TaW2MoSi8 (Cmmm)
functional: MS0
N(E) within ~0.4 eV of EF: 0.198 states/eV per atom

BaTiP2S8 (P-3), +4.5% (0001) biaxial strain
functional: vdW-DF-C09
average volume per atom: 22.3 Å³/atom

AgCuSn (Pmc21)
functional: PBEsol
enthalpy of formation: 0.12 eV per atom

TaNbCN (R3m)
functional: r²SCAN-L
average volume per atom: 11.1 Å³/atom

RuPt2Li (P4/mmm), on the lattice of RuPt2Au
functional: optPBE-vdW
calculated band gap: 0.00 eV

Nb2Ti2CN3 (Pm), fixed Nb2W2CN3 cell
functional: r²SCAN+D3(BJ)-ATM
N(E) within ~0.2 eV of EF: 0.398 states/eV per atom
spin polarization near the Fermi level: 28.45 %
max. atomic spin moment ms: 0.515 μ_B

ordered AgIn0.5Ga0.5S0.5Se1.5 (P1)
functional: r2SCAN
hole effective mass (harmonic mean over directions): 0.291 m_0
highest zone-center phonon frequency of the computed cell: 325.9 cm-1
energy relative to the composition-weighted average of Ag2In2SSe3 and Ag2Ga2SSe3 in their C2 forms: 0.706 meV atom⁻¹

hexagonal LiO (P63/mmc), +4.5% shear strain between [0001] and [11-20]
functional: LDA
total energy per atom referenced to zero strain: 2.192 meV atom⁻¹
τ_shear: 2.046 GPa

BaSr2Tl3S3Cl3 (Cm)
functional: r²SCAN+rVV10
conduction-band effective mass: 0.35 m_0

MgScCu2 (Fm-3m)
functional: SevenNet-l3i5 (machine-learned potential)
remark: without LO-TO splitting
maximum zone-center phonon frequency (no LO-TO splitting): 249 cm-1

SrH2PbO2Cl2 (Cm)
functional: r2SCAN
average volume per atom: 17.8 Å³/atom

MgGeN2 (P3m1), [0001] axis strained uniaxially by -3%
functional: PBE0
calculated Eg (direct): 2.173 eV
observed: MgGeN2 (Pna21): band gap = 4.28 eV (film, optical transmittance)

Cd4Sb3AsBr4 (Cm)
functional: MS1
remark: doubtful: it includes the strain energy of another functional's geometry
enthalpy of formation: -0.41 eV per atom

Sn3Ge4C (P3m1), under 1.5 GPa pressure
functional: HSE06
average volume per atom: 23.4 Å³/atom

SrAlGaB2O7 (R3)
functional: r2SCAN
remark: without LO-TO splitting
maximum zone-center phonon frequency (no LO-TO splitting): 1286 cm-1

Li3Tl2Br5 (C2/m), +1% biaxial (001) strain at constant perpendicular cell length
functional: r2SCAN
average distance from each atom to its closest neighbor: 2.715 angstrom
minimum distance from Br to its nearest neighbors: 2.520 angstrom
d_max from Br to its first coordination shell: 2.876 angstrom